First-principles data

Compound  Symmetry  Theory  Result  measured
SbSeBr  #62  r2SCAN with spin–orbit coupling  valence-band spin splitting 0.00 meV; spin-splitting parameter α of the valence band 0.00 eV Å; magnitude of the conduction-band spin splitting 0.00 meV; spin-splitting parameter α of the conduction band 0.00 eV Å  -
NiSnF4  P-1  r2SCAN+U  45 component of the elastic stiffness tensor in Voigt notation -1.9 GPa; 46 component of the elastic stiffness tensor in Voigt notation -1.6 GPa; 56 component of the elastic stiffness tensor in Voigt notation -7.0 GPa  -
Sc5BiSe4  #71  r²SCAN  electric field gradient Vzz at Bi -15.1 ×10²¹ V/m²; bismuth electric field gradient (EFG) asymmetry parameter 0.36; magnitude of CQ(Bi) 154 MHz; highest-frequency Bi NQR line 25.3 MHz  -
Sc2GeAt2  #166  r2SCAN+rVV10  me* in the ab plane 0.33 mₑ; effective electron mass in the c direction 5.6 mₑ  -
Sn3RuLa  #223  r²SCAN  average volume per atom 23.7 Å³/atom  volume = 23.34 Å³/atom (diffraction)
GdCr4Al8  I4/mmm  r²SCAN  ρλ along the worst axis 60.1 ×10⁻¹⁶ Ω m²  -
PdIrCaGe2  #119  r²SCAN  interband contribution to ε2 at 0.5 eV 55; interband contribution to ε2 at 0.75 eV 46; interband contribution to ε2 at 1 eV 29; interband contribution to ε2 at 1.25 eV 21; interband contribution to ε2 at 1.5 eV 15; interband contribution to ε2 at 2 eV 12  -
AmRa2K3O6  #12  r²SCAN  magnetic moment 0.33 Bohr magnetons per atom  -
AuMg3Ba4  #123  r²SCAN  shortest Ba–Au distance 3.51 Å; shortest Ba–Mg distance 3.74 Å  -
RhRu3  #194  r²SCAN  ΔEf 0.01 eV per atom  -
NpCoPb2O8  #65  HSE  computed smallest direct gap 1.90 eV  -
Co6Fe5Ti  #65  r²SCAN  ΔEf -0.23 eV per atom  -